Simulation summary

Crystal	Symmetry	System	measured	Functional	V/N [Å³ per atom]
Al4NPSb2	R3m	at 0.5 GPa	-	r²SCAN	21.8
HfMo	P-6m2	-	-	PBEsol	18.4
CdSnZn2O4	Imm2	at 2.5 GPa	-	PBEsol+D3	13.7
HfCo2	No. 227	-	volume 13.68 Å³/atom (diffraction)	PBEsol	12.9
LuAuGe	No. 186	-	volume 19.68 Å³/atom (diffraction)	r²SCAN	20.0
Te-I	-	-	volume 33.94 Å³/atom (diffraction)	r2SCAN+D3(BJ)	33.9
Ti2Sn3S5Se5	No. 156	under biaxial strain of +1.5% in the (0001) plane	-	PBE+D3(BJ)	22.8
FeCoNi2	No. 119	-	-	PBE	11.1
CdHgTe2	No. 156	-	-	Stillinger-Weber (force field)	33.8
WTa3	No. 123	-	-	EAM (force field)	17.3
HfZrCN	No. 160	under biaxial strain of -2.4% in the (0001) plane	-	PBEsol	11.7
SnGe4Te5	No. 8	under biaxial strain of -1.2% in the (001) plane	-	r²SCAN	28.8
TiAlNb5Ru7	No. 38	uniaxial [010] strain of +1%	-	PET-OMAD-S (machine-learned potential)	15.0
SnSi2Ge3	No. 8	Cm ordering	-	PBEsol	23.7
cubic perovskite CsZnF3	-	-	-	PBEsol	14.8
Cd2MnZnTe4	No. 8	-	-	PBEsol	31.5